Within r2SCAN+rVV10, MoTiTe₄ (P6̄m2) is found to have an average DOS within approximately ±0.2 eV of the Fermi level of 0.232 states/eV per atom.
Within PBEsol, GeSb₂S₄ (I4̄m2) is found to have a formation energy per atom of -0.22 eV per atom.
Within PBE, Sr2TiSnO6 (P4/mmm) is found to have a B_0 of 155 GPa.
Within PBE, TiZrN₂ (R3̄m) (uniaxial strain ε = -2.4% along [112̄0]) is found to have a volume of 10.8 Å³/atom.
Within PBEsol, CrVSe₂ (C2/m) is found to have a net magnetic moment μ of 0.00 μB per atom.
Within r²SCAN, W₂TeO₉ (P4/mmm) (under biaxial strain of -1% in the (001) plane) is found to have a strain perpendicular to the (001) plane of 0.125 %.
Within PBEsol, FeKCl₃ (Pnma) (under biaxial strain of -1.5% in the (010) plane) is found to have a volume of 22.3 Å³/atom. In the lab, unstrained FeKCl3 (Pnma) shows a volume of 23.71 Å³/atom (diffraction).
Li₄AsH (I4₁/a) (uniaxial strain ε = -0.75% along [001]) was studied in PBEsol, where its lowest zone-centre optic mode frequency (negative when imaginary) equals 74.28 cm-1, its mean high-frequency relative permittivity equals 7.433 and its direction-averaged n(0) equals 2.726.
Within WC, wurtzite MgO (in the unit cell of ZnO) is found to have a theoretical minimum vertical band gap of 3.583 eV. In experiments on unstrained MgO (Fm-3m), the band gap is 7.8 eV (direct).
TiSi₂O₆ (C2) was studied in HSE06+D3(BJ)-ATM, where its theoretical minimum vertical band gap equals 6.147 eV.
Ga₃In₃Lu₂ (Pmm2) was studied in WC (remark: doubtful), where its average DOS within approximately ±0.2 eV of the Fermi level equals 0.385 states/eV per atom.
Ti₂Zr₃Hf₃O₁₆ (C2) was studied in PBEsol (remark: doubtful: it includes the strain energy of another functional's geometry), where its formation energy per atom equals -3.47 eV per atom.
Within PBEsol, MgSnGe₂N₄ (Cm) (under biaxial strain of -1.2% in the (001) plane) is found to have a distance from nitrogen to the furthest atom in its first coordination sphere of 2.054 Å and a strain perpendicular to the (001) plane of 0.789 %.
A sheet of BiSbTe₃ was studied in PBEsol, where its CBM depth below vacuum equals 4.40 eV.
Within PET-OMat-S (machine-learned potential), CuSbS₂ (R3m) (remark: without LO-TO splitting) is found to have a highest Γ-point phonon frequency of 298 cm-1. When CuSbS2 (chalcostibite, Pnma) is measured, the highest zone-centre phonon is 335 cm⁻¹ (film, Raman).
CdHgSe2 (P3m1) was studied in PBEsol (remark: without LO-TO splitting), where its highest Γ-point phonon frequency equals 181 cm-1.
Within r²SCAN, Ni₅Cr₂Ag₅O₁₂ (C2) is found to have a maximum site-projected spin moment of 2.870 μB.
Ga4TeSe3 (P3m1) was studied in GW (G0W0 from PBE), where its theoretical band gap equals 1.20 eV.
Within r²SCAN, Al₂CoO₄ spinel (under biaxial strain of +3.6% in the (001) plane) is found to have a lowest zone-centre optic mode frequency (negative when imaginary) of 182.9 cm-1.
BeBaTe₂ (R3̄m) was studied in PBEsol, where its formation energy per atom equals -0.59 eV per atom.
PdPtSe₃S (P2₁) (uniaxial strain ε = +3% along [010]) was studied in HSE06@PBE, where its theoretical band gap equals 0.67 eV.
V2SiN2S2 (P-6m2) (-1.6% biaxial strain in the (0001) plane) was studied in PBE, where its theoretical band gap equals 0.00 eV.
1T-PtSe2 (P-3m1) (-1% biaxial strain in the (0001) plane) was studied in PBE+D3(BJ), where its lattice parameter along the a axis equals 3.734 Å, its unit-cell edge length c equals 4.887 Å, its crystal density equals 9.935 g/cc, its mean nearest-neighbour (NN) spacing equals 2.518 Å, its shortest Pt–X distance (X in the first shell) equals 2.518 Å and its distance from platinum to the furthest atom in its first coordination sphere equals 2.518 Å. When unstrained PtSe2 (P-3m1) is measured, the density is 9.53 g/cm³. When unstrained PtSe2 (trigonal, C6, P-3m1) is measured, a = 3.724, c = 5.062 Å.
Zr₂CaBaO₆ (Amm2) was studied in rigid-ion Morse (force field) (remark: without LO-TO splitting), where its highest Γ-point phonon frequency equals 910 cm-1.
WVO₅ (I4mm) was studied in PBE, where its volume equals 16.9 Å³/atom.
face-centered cubic Zr was studied in LAK, where its average DOS within approximately ±0.2 eV of the Fermi level equals 1.474 states/eV per atom and its mean Fermi speed equals 4.461 10⁵ m/s.
Within PBE, HfZr2Ti3N6 (P3m1) (+0.5% biaxial strain in the (11-20) plane) is found to have a strain perpendicular to the (112̄0) plane of -0.333 %.
Within PBEsol, Al₂SbAs (P4̄m2) (remark: without LO-TO splitting) is found to have a highest Γ-point phonon frequency of 355 cm-1.
Al₃NiRu (I4mm) was studied in PET-OMat-S (machine-learned potential), where its lowest zone-centre optic mode frequency (negative when imaginary) equals 151.4 cm-1.
Within MACE-MPA-0 (machine-learned potential), Ga₂CdO₄ (R3m) (+1.5% shear, axes [11̄00] and [0001]) is found to have a ΔE vs. the undeformed cell of 0.217 meV per atom and a shear stress τ of 0.373 GPa.
ε-ZrH2 (I4/mmm) was studied in PET-OMat-S (machine-learned potential), where its modulus of rigidity (Hill average) equals 23.92 GPa, its polycrystalline Young's modulus (Hill) equals 67.65 GPa, its elastic stiffness coefficient c11 equals 217.8 GPa, its elastic stiffness coefficient c12 equals 102.8 GPa, its elastic stiffness coefficient c13 equals 109.3 GPa and its elastic stiffness coefficient c33 equals 138.1 GPa.
Be₂RbBO₃F₂ (R32) was studied in r²SCAN, where its theoretical band gap equals 6.78 eV. Experiment gives Be2RbBO3F2 (R32) an optical gap of 8.18 eV (UV absorption edge).